First-principles data

## HfPb2GeO8 (No. 35)
PBEsol results
cell volume per atom: 12.4 Å3/atom

## KBr2 (No. 12), (100) plane strained biaxially by +1.5%
PBEsol results
maximum distance from K to its first-shell neighbors: 3.385 Å
strain along the (100) plane normal: -2.200 %

## MnPt5 (No. 65)
HSEsol results
total magnetic moment per atom: 0.96 μ_B/atom

## TiSnPtSe6 (No. 149)
SCAN+rVV10 results
reciprocal of the direction-averaged inverse hole effective mass: 0.554 mₑ

## Sr2Ca2Zn2BiAs3 (No. 8)
HISS results
reciprocal of the direction-averaged inverse hole effective mass: 0.195 mₑ
ΔH_mix relative to SrCaZnAs2 (Cmc21) and SrCaZnBi2 (Cmc21): 13.97 meV/atom

## Mo2NbRu2Cu (No. 99)
PBEsol results
remark: without LO-TO splitting
maximum zone-center phonon frequency (no LO-TO splitting): 226 1/cm

## ordered In0.4Ga0.4Al0.2P (No. 44)
AM05 results
remark: doubtful: it includes the strain energy of another functional's geometry
formation energy: -0.34 eV/atom

## ZrRuAg2 (No. 123)
HSE06 results
remark: doubtful: it includes the strain energy of another functional's geometry
formation energy: -0.14 eV/atom

## MgSc3Mn2 (No. 123), in the MgSc3Ru2 lattice
PBEsol+DMFT results
highest long-lived on-site d-electron moment in the paramagnetic (PM) phase: 2.015 μ_B
maximum instantaneous local moment of a d shell: 2.650 μ_B

## W2N (P63/mmc)
PBEsol results
density of states within about 0.2 eV of the Fermi energy: 0.622 states/eV per atom

## ordered In0.75Al0.25Sb0.25As0.75 (No. 160)
r²SCAN results
formation energy: -0.38 eV/atom

## Sn2GeS3Se3 (P3m1)
r²SCAN+D3(BJ)-ATM results
formation energy: -0.39 eV/atom

## Mn2Ge (P63/mmc), +1% biaxial strain in the (0001) plane
r²SCAN+rVV10 results
density of states within about 0.2 eV of the Fermi energy: 0.521 states/eV per atom
spin polarisation near the Fermi level: -25.67 %
maximum local spin moment: 3.475 μ_B
strain energy per atom: 2.594 meV/atom
half-trace of the in-plane stress tensor (compression negative): 2.756 GPa

## NbTiGeSi3 (No. 5)
r²SCAN+D3(BJ) results
cell volume per atom: 14.4 Å3/atom

## ZrPbO4 (No. 88)
HSE06 results
remark: doubtful: it includes the strain energy of another functional's geometry
formation energy: -2.17 eV/atom

## CsZnBiF6 (P312), -0.5% biaxial strain in the (10-10) plane
r²SCAN results
remark: without LO-TO splitting
maximum zone-center phonon frequency (no LO-TO splitting): 436 1/cm

## copper indium telluride (CuInTe2) (No. 122), -2% [100] uniaxial strain
HISS results
cell volume per atom: 30.0 Å3/atom
experiment: unstrained CuInTe2 (I-42d): volume = 29.33 Å³/atom (diffraction)

## LaAgIn3 (No. 107)
LDA results
density of states within about 0.2 eV of the Fermi energy: 0.308 states/eV per atom

## Rb2HgF6 (No. 225)
vdW-DF-cx results
cell volume per atom: 18.4 Å3/atom

## BaCa3H4N4 (I4mm)
r²SCAN results
reciprocal of the direction-averaged inverse hole effective mass: 1.066 mₑ
highest Gamma-point phonon wavenumber of the calculated cell: 3523 1/cm

## chalcopyrite silver gallium sulfide (No. 122), (110) plane strained biaxially by -1.5%
HSE06 results
strain along the (110) plane normal: 1.384 %

## ordered In0.8Ga0.2P0.2Sb0.8 (No. 160)
SevenNet-l3i5 (machine-learned potential) results
remark: without LO-TO splitting
maximum zone-center phonon frequency (no LO-TO splitting): 273 1/cm

## HfPd4Au (F-43m)
BLYP results
density of states within about 0.2 eV of the Fermi energy: 0.470 states/eV per atom

## AlGeP (No. 156)
PET-OMat-S (machine-learned potential) results
VRH shear modulus G: 46.25 GPa
Hill-averaged Young's modulus: 114.4 GPa
elastic stiffness constant C11: 141.2 GPa
elastic stiffness constant C12: 43.04 GPa
elastic stiffness constant C13: 32.45 GPa
elastic stiffness constant C33: 152.0 GPa

## YRh (No. 194)
LDA results
formation energy: -0.73 eV/atom
experiment: YRh (Pm-3m): formation enthalpy = -152 kJ/mol

## ordered Cs3TeSe0.5S0.5 (No. 143)
r²SCAN results
static k value: 7.3

## Ta2MoN3 (No. 155)
PET-MAD-S 1.6 (machine-learned potential) results
formation energy: -1.05 eV/atom

## Sr2BiSbO6 (No. 12)
PBEsol results
K0: 130 GPa

## La3GaO (No. 221)
r²SCAN results
room-temperature resistivity: 28.5 uOhm cm

## FeCoPt2Ni4 (No. 21)
PET-OMat-S (machine-learned potential) results
cell volume per atom: 12.2 Å3/atom

## ordered PbS0.2Se0.4Te0.4 (No. 107)
MACE-MPA-0 (machine-learned potential) results
min. optical phonon freq. at Γ (imag. as negative): -65.63 1/cm

## MoTa3Nb2C3 (No. 156)
LDA results
remark: doubtful
density of states within about 0.2 eV of the Fermi energy: 0.361 states/eV per atom